Simulation summary

formula  symmetry  case  theory  remark  result  lab value
(010)-oriented Al<sub>2</sub>GaN<sub>3</sub> surface  No. 9  9.4 Å thin film  r²SCAN  -  conduction band minimum below the vacuum level 3.10 eV  -
Mg14AgIn  P4/mmm  neutral Mg vacancy (site 2 of 5), 32-atom cell  rVV10  -  average DOS within approximately ±0.4 eV of the Fermi level 0.444 states/eV per atom  -
VOBr<sub>2</sub>  No. 71  nanosheet, 3 layers thick  LDA+U  -  conduction band minimum below the vacuum level 6.25 eV  -
(10-10)-oriented GaMg<sub>2</sub> surface  No. 189  9.4 Å thin film  PBEsol+D3(BJ)  doubtful: it includes the strain energy of another functional's geometry  specific surface energy 1.07 J m⁻²  -
(100)-oriented ZnPdLaGe<sub>2</sub> surface  No. 119  6.3 Å thin film  PET-OMAD-S (machine-learned potential)  doubtful: the cell's symmetry or starting geometry may have kept it from a lower structure  specific surface energy 1.11 J m⁻²  -
L21 AlFeCo<sub>2</sub>  -  -  r2SCAN+rVV10  -  average DOS within approximately ±0.4 eV of the Fermi level 0.365 states/eV per atom; spin polarisation in the vicinity of the Fermi level 0.30 %; highest spin magnetic moment among all atomic sites 2.942 μB  CoFe0.5Al0.5 (Pm-3m): ordered moment = 2.68 μB (film, 10 nm, for Fe, 300 K, XMCD sum rules)
NiPt<sub>2</sub>Co<sub>4</sub>Fe<sub>3</sub>  No. 99  neutral Va<sub>Ni</sub> defect, 40-atom supercell  r²SCAN  doubtful: the result may have an error that comes from the set-up or the analysis  average outward displacement of the defect's nearest neighbors -0.046 Å  -
Ag<sub>2</sub>Pd<sub>9</sub>Fe  No. 123  neutral H<sub>i</sub> defect, 24-atom supercell  GGA-PBEsol  -  largest displacement magnitude among host-lattice atoms 0.028 Å  -
HfSeTe  No. 119  Sb<sub>Se</sub> defect, site fraction 1/8  HSE  -  calculated energy gap between occupied and unoccupied states 0.000 eV  -
ZrAg5  C2/m  -  optB88-vdW  -  average DOS within approximately ±0.2 eV of the Fermi level 0.478 states/eV per atom  -
Sn<sub>8</sub>AgAu<sub>6</sub>  No. 148  As<sub>Sn</sub> defect (6-fold site), site fraction 1/16  MS-PBEl  -  average DOS within approximately ±0.4 eV of the Fermi level 0.394 states/eV per atom  -
ErSeO<sub>3</sub>Cl  No. 62  -  r²SCAN  doubtful  calculated E<sub>gap</sub> 2.64 eV  -
angelellite (Fe<sub>4</sub>As<sub>2</sub>O<sub>11</sub>)  -  neutral Va<sub>O</sub> defect (site 2 of 6), 34-atom supercell  HSE  not the ground state  calculated maximum bandgap in the neighbourhood of the Fermi energy 2.377 eV; calculated energy gap between occupied and unoccupied states 2.377 eV; cell spin magnetic moment 40 μB; highest spin magnetic moment among all atomic sites 4.151 μB  -
GaZnTi  No. 187  neutral Ga<sub>Zn</sub> defect, pure-element reservoirs, 36-atom supercell  r²SCAN  -  ΔE<sub>f</sub> -0.11 eV  -
In5Ga3Se8  P3m1  Zn substituting for In (site 5 of 5), 1 in 15  rVV10  doubtful  cell spin magnetic moment 0.104 μB; highest spin magnetic moment among all atomic sites 0.009 μB  -
MgNiIn  Pnma  (100) surface, 12.8 Å film  LDA  -  average DOS within approximately ±0.2 eV of the Fermi level 0.618 states/eV per atom  -
(100)-oriented GaPd<sub>2</sub>MgSr surface  No. 119  6.3 Å thin film  HSE  -  average DOS within approximately ±0.2 eV of the Fermi level 0.441 states/eV per atom  -
Zn<sub>4</sub>Sc<sub>5</sub>La  -  (101) surface slab, about 10 Å thick, orientation given in the ordered crystal's axes, with zirconium in place of the outermost scandium  GGA-PBEsol  -  calculated E<sub>gap</sub> 0.00 eV  -
Rh<sub>6</sub>ZrSc<sub>5</sub>  No. 12  Ag<sub>Rh</sub> defect (next to 6 Sc and 2 Zr), site fraction 1/18  GGA-PBEsol  -  average DOS within approximately ±0.4 eV of the Fermi level 0.565 states/eV per atom  -
Mo<sub>2</sub>WTi<sub>2</sub>Ta  No. 123  -  EAM (force field)  -  bulk modulus K 217 GPa  -
(10-10)-oriented Sr<sub>3</sub>P<sub>2</sub> surface  No. 164  17.6 Å thin film  HISS+SOC  -  calculated lowest direct band-gap energy E<sub>dir</sub> 0.665 eV  -
Ni<sub>2</sub>VTa<sub>5</sub>  No. 115  -  HSE  doubtful: it includes the strain energy of another functional's geometry  heat of formation -0.03 eV/atom  -
Zn<sub>3</sub>Hg<sub>2</sub>Se<sub>5</sub>  No. 8  Ga<sub>Zn</sub> defect (site 1 of 3), site fraction 1/9  LDA  -  calculated energy gap between occupied and unoccupied states 0.000 eV  -
MgZn2O3  P-3m1  (10-10) surface, 7.8 Å film  r2SCAN+D3(BJ)  -  conduction band minimum below the vacuum level 4.95 eV  -
V<sub>2</sub>WTaS<sub>8</sub>  No. 25  -  PBEsol+DMFT  -  largest lasting magnetic moment of any d shell in the paramagnetic regime 0.866 μB; maximum equal-time d-shell moment 1.940 μB  -
TaHfSSe<sub>3</sub>  No. 156  neutral Va<sub>Hf</sub> defect, 24-atom supercell  MS0  -  average DOS within approximately ±0.4 eV of the Fermi level 0.585 states/eV per atom  -
HfWO4  I41md  -  r2SCAN+D3(BJ)-ATM  -  volume 11.8 Å³ per atom  -
Sc<sub>4</sub>C<sub>2</sub>STe  No. 38  -  HSE  -  calculated E<sub>gap</sub> 0.00 eV  -
AlPt<sub>3</sub>Ca<sub>2</sub>Ge<sub>4</sub>  No. 115  neutral Va<sub>Pt</sub> defect (8-fold site), 30-atom supercell  GGA-PBEsol  -  average DOS within approximately ±0.4 eV of the Fermi level 0.403 states/eV per atom  -
NaLi₂AsO₄  Pmn2₁, No. 31  platinum at the lithium position (PtLi), dopant: Pt, 12.5%  evGW@r2SCAN  -  calculated maximum bandgap in the neighbourhood of the Fermi energy 4.378 eV; calculated energy gap between occupied and unoccupied states 4.378 eV  -
(311)-oriented α-Cr surface  -  6.4 Å thin film  MS1  -  WF 4.12 eV  Cr (α, bcc, Im-3m): work function = 4.5 eV
Co<sub>6</sub>WNb  No. 187  neutral C<sub>i</sub> defect, 24-atom supercell  BEEF-vdW  -  average DOS within approximately ±0.4 eV of the Fermi level 0.765 states/eV per atom; spin polarisation in the vicinity of the Fermi level -10.72 %; cell spin magnetic moment 4.608 μB; highest spin magnetic moment among all atomic sites 0.381 μB  -